Calculated properties

RhNiGa9 (Pc) by PBE → atomic volume 16.5 A^3/atom
Nb3Hf2C2N3 (Imm2) by PBE → atomic volume 11.4 A^3/atom
Sb2V2P3Cl3 (Pmm2) by PBEsol → atomic volume 21.5 A^3/atom
HgRuP2 (R3m), pressurized to 1.5 GPa by rev-vdW-DF2 → atomic volume 20.8 A^3/atom
Li4Co3Si (R32) by PBE → atomic volume 12.7 A^3/atom
In2GaAlN4 (Ama2) by r2SCAN → atomic volume 13.1 A^3/atom
LiNiO2 (P4/mmm), -0.75% (110) biaxial strain by PBEsol → atomic volume 7.6 A^3/atom
MnGeO3 (R3c), pressurized to 2.5 GPa by PET-OMat-S (machine-learned potential) (remark: not the ground state) → atomic volume 10.2 A^3/atom [measured: MnGeO3 (Pbca) at ambient pressure: volume = 12.07 Å³/atom (diffraction)]
Ga2InN3 (Immm) by SevenNet-0+D3(BJ) (machine-learned potential) → atomic volume 10.8 A^3/atom
Ca7NiPt2O12 (R32) by PBE+U → atomic volume 12.8 A^3/atom
NaLiNb2O6 (R3) by PBE → atomic volume 11.8 A^3/atom
LaSc (P4/mmm), +1% (001) biaxial strain by PET-OMat-S (machine-learned potential) → atomic volume 30.9 A^3/atom